First-principles data

[r²SCAN] ordered ScTe0.5Se0.5 [P-6m2], +3% uniaxial strain along [0001]: phonon-limited basal-plane resistivity at 300 K = 58.73 μΩ-cm, phonon resistivity ρph parallel to c at T = 300 K = 46.45 μΩ-cm, electron-phonon coupling constant λ = 0.346, mean free path of electrons at 300 K = 4.223 nm
[MACE-MPA-0 (machine-learned potential)] LaEr2Ga [P4/mmm]: bulk modulus B0 = 47 GPa
[PET-OMAD-S (machine-learned potential)] ordered Mg0.25Cd0.75O [P-43m]: orientation-averaged phonon thermal conductivity at 300 K = 9.366 W m⁻¹ K⁻¹, isotopically pure lattice thermal conductivity κ_pure at 300 K, averaged over x, y and z = 9.706 W m⁻¹ K⁻¹
[r²SCAN] TiCuAl2 [P4/mmm]: lowest ω_opt(Γ) (< 0 if imaginary) = 166.2 cm⁻¹
[r²SCAN] AlBNP [P3m1], -1% uniaxial strain along [1-100]: elastic strain energy = 1.389 meV/atom, applied uniaxial stress (σ > 0 for tension) = -3.728 GPa
[PBEsol] SnPtO4 [I4_1md]: lowest ω_opt(Γ) (< 0 if imaginary) = -51.59 cm⁻¹
[PBEsol] Ca2CuO3 [Immm], -2% biaxial strain in the (100) plane: mean atomic volume = 11.8 Å³ per atom [experiment: unstrained Ca2CuO3 (Immm): volume = 12.56 Å³/atom (diffraction)]
[r²SCAN] ordered SnS0.2Te0.8 [C2/m], on the lattice of Pb5STe4: average distance from each atom to its closest neighbor = 3.066 Å, mean distance d_avg of the 6 nearest atoms from the Sn site = 3.217 Å
[LDA] Na4SiCN4 [C2/m] (remark: doubtful: it includes the strain energy of another functional's geometry): formation enthalpy = -0.45 eV per atom
[SCAN+rVV10] ScZn2Ge [P4/mmm]: N(E) within ~0.2 eV of EF = 0.254 states/eV per atom, average electron speed at the Fermi level = 9.198 10⁵ m/s
[HSE06] CdHgZn2Se4 [P3m1], at 6 GPa: calculated smallest direct gap = 1.261 eV
[MS2] Ga2BP3 [P3m1]: hole effective mass (harmonic mean over directions) = 0.268 m_0
[mBEEF] MgCdZn2S4 [P-42m], -2% biaxial strain in the (001) plane: elastic strain energy = 7.215 meV/atom, average in-plane stress (tensile positive) = -2.023 GPa
[PBEsol] NaIrTe2 [P-3m1] (remark: doubtful): static εr = 18.7
[HSE06] Ta2MoSi2 [P4/mbm]: formation enthalpy = -0.57 eV per atom
[PBEsol] RbAgH3 [I4/mmm]: mean atomic volume = 14.6 Å³ per atom
[PBEsol] Sr2PtZn3 [R-3m]: formation enthalpy = -0.36 eV per atom
[r²SCAN] Y2CuAu [Fm-3m]: N(E) within ~0.2 eV of EF = 0.525 states/eV per atom, average electron speed at the Fermi level = 4.948 10⁵ m/s
[PBEsol] Ba4Zn2AsP3 [Cm]: calculated band-gap energy = 0.54 eV
[MS-B86bl] CuCo2Al3 [P4/mmm]: formation enthalpy = -0.51 eV per atom
[HSE06] MgHg3RhNi [C2/m], at 12 GPa: calculated band-gap energy = 0.00 eV
[r²SCAN] H4MgCdO4 [P1]: CBM effective mass = 0.38 m_0
[PBEsol+D3] CsAuCdSe2 [Cmme], -1.5% biaxial strain in the (001) plane: calculated band-gap energy = 1.50 eV
[HSE06] Zn5Ge [C2/m], on the lattice of Pd5Ge: N(E) within ~0.2 eV of EF = 0.277 states/eV per atom
[r²SCAN] V4GaGe [P4/mmm], +1% biaxial strain in the (001) plane: lowest ω_opt(Γ) (< 0 if imaginary) = 131.4 cm⁻¹
[OFR2] Zr3N2 [R-3m], +2.4% uniaxial strain along [1-100]: calculated band-gap energy = 0.00 eV
[PBEsol] CaRuIrAs2 [I-4m2]: N(E) within ~0.2 eV of EF = 0.385 states/eV per atom, isotropic shear modulus μ (Hill approximation) = 34.21 GPa, E_VRH = 88.58 GPa, elastic stiffness constant C11 = 211.0 GPa, elastic stiffness constant C12 = 102.0 GPa, elastic stiffness constant C13 = 59.48 GPa
[r²SCAN] Ti6Zn4AlCd [C2/m]: N(E) within ~0.4 eV of EF = 0.548 states/eV per atom, spin polarisation near the Fermi level = 7.60 %, largest on-site spin moment = 0.829 Bohr magnetons
[PBEsol] CaAg2Te2 [P-3m1]: elastic stiffness constant C13 = 36.09 GPa, elastic stiffness constant C33 = 74.57 GPa, elastic stiffness constant C44 = 9.62 GPa, Poisson's ratio (Voigt–Reuss–Hill average) = 0.371, polycrystalline longitudinal sound velocity = 3.277 km/s, shear sound speed (polycrystalline) = 1.483 km/s
[r²SCAN] HfCo2ZnGe2 [P-3m1]: mean atomic volume = 14.0 Å³ per atom
[HISS] LiMgCuSn [F-43m] (remark: without LO-TO splitting): highest phonon wavenumber at q = 0 (without LO–TO splitting) = 355 cm⁻¹
[revTPSS] Ga5As4Sb [R3m]: calculated band-gap energy = 0.00 eV